Simulation summary

Calculations on L12 Al3Lu with DFT-PBEsol yield a Poisson's ratio (Hill average) of 0.180, a longitudinal speed of sound in a polycrystal of 5.483 km/s, a transverse speed of sound in a polycrystal of 3.425 km/s and an elastic Debye temperature of 430.1 K.

Calculations on tetragonal ordered PbZr0.5Ti0.5O3 in P4/mmm with PBEsol0 yield a computed band gap of 3.54 eV.

Calculations on Al4PSb3 in Pmm2 (+1% biaxial strain in the (001) plane) with PET-OMat-S (machine-learned potential) yield a volume of 27.8 Å³/atom.

Calculations on monoclinic yttrium orthoniobate in P2/c with DFT-PBE yield a volume of 12.5 Å³/atom. As measured, YNbO4 (C2/c) has a volume of 12.22 Å³/atom (diffraction).